At the SevenNet-0 (machine-learned potential) level, P1 S4 V1 (C2/m) (remark: doubtful: it includes the strain energy of another functional's geometry) shows an E_f of -0.47 eV/atom.
At the BEEF-vdW level, F4 O3 Pu4 S1 (I-42m) (remark: doubtful: it includes the strain energy of another functional's geometry) shows an E_f of -3.21 eV/atom.
At the DFT-LDA level, Mo1 Ti5 (P-1) (remark: doubtful: it includes the strain energy of another functional's geometry) shows an E_f of -0.01 eV/atom.
According to HSE06 hybrid DFT, Cs1 I3 Zn1 (C2/m) (remark: doubtful: it includes the strain energy of another functional's geometry) has an E_f of -1.21 eV/atom.
According to GGA-PBEsol, As1 Cs2 P1 S6 (Imm2) has an E_f of -0.62 eV/atom.
At the r²SCAN+rVV10 level, Mo2 Ni1 Rh1 (Pmmm) shows an E_f of -0.07 eV/atom.
At the r2SCAN meta-GGA level, Ir1 O12 Ru1 Sr8 (R-3) shows an E_f of -2.58 eV/atom.
At the r2SCAN meta-GGA level, Ta4NbV2 (P21/m) (remark: doubtful: it includes the strain energy of another functional's geometry) shows an E_f of 0.04 eV/atom.
According to PET-MAD-S 1.6 (machine-learned potential), C8 Hf1 Si4 Ta1 W2 (Cm) has an E_f of -0.01 eV/atom.
According to r²SCAN+D3(BJ), a two-dimensional crystal of Hf1 Pt1 Se8 Sn2 (Cm) (1 layer) has an E_f of -0.61 eV/atom.
According to HSE06 hybrid DFT, iron monoaluminide (Imma) (remark: doubtful: it includes the strain energy of another functional's geometry) has an E_f of -0.14 eV/atom. In experiments on FeAl (Pm-3m), the formation enthalpy is -50 kJ/mol (thermochemical measurement).
At the MACE-MPA-0 (machine-learned potential) level, Cs2AgAuBr6 (I4/mmm) shows an E_f of -1.08 eV/atom.